At the PET-MAD-S 1.6 (machine-learned potential) level, Pt3 Sc2 Si2 in Pbam, orthorhombic shows an E_form of -1.26 eV/atom.

According to SevenNet-0 (machine-learned potential), C1 N4 Nb3 Zr2 in Immm, orthorhombic has an E_form of -1.13 eV/atom.

According to DFT-PBEsol, La1 Lu1 O8 Ta2 in P2, monoclinic has an E_form of -3.31 eV/atom.

According to SevenNet-l3i5 (machine-learned potential), BaSrHfTiO6 in F-43m has an E_form of -3.23 eV/atom.

According to DFT-PBE, C1 Ge2 Si1 in R3m, rhombohedral (remark: doubtful: it includes the strain energy of another functional's geometry) has an E_form of 0.56 eV/atom.

At the PET-OMat-S (machine-learned potential) level, TiSnS4 in P2/m (remark: doubtful: it includes the strain energy of another functional's geometry) shows an E_form of -0.75 eV/atom.

According to PET-OMat-S (machine-learned potential), Co2 Cu11 Ni1 Pt2 in I4/mmm, tetragonal has an E_form of 0.02 eV/atom.

At the PET-OMat-S (machine-learned potential) level, Cu3Pt in Pm-3m shows an E_form of -0.15 eV/atom. As measured, it has a formation enthalpy of -43.2 kJ/mol.

At the optB88-vdW level, ordered CaSn0.5Ge0.5 in Amm2, orthorhombic (remark: doubtful: it includes the strain energy of another functional's geometry) shows an E_form of -0.74 eV/atom.

According to DFT-PBEsol, a two-dimensional structure of Hf3 S5 Se1 in R3, rhombohedral (1 layer) (remark: doubtful: it includes the strain energy of another functional's geometry) has an E_form of -1.55 eV/atom.

At the PBE+D3(BJ) level, a two-dimensional structure of Cl1 N1 Zn2 in P3m1, trigonal (1 layer) shows an E_form of -0.24 eV/atom.

At the MACE-MPA-0 (machine-learned potential) level, B1 Fe1 Mo1 in P-62m, hexagonal shows an E_form of -0.34 eV/atom.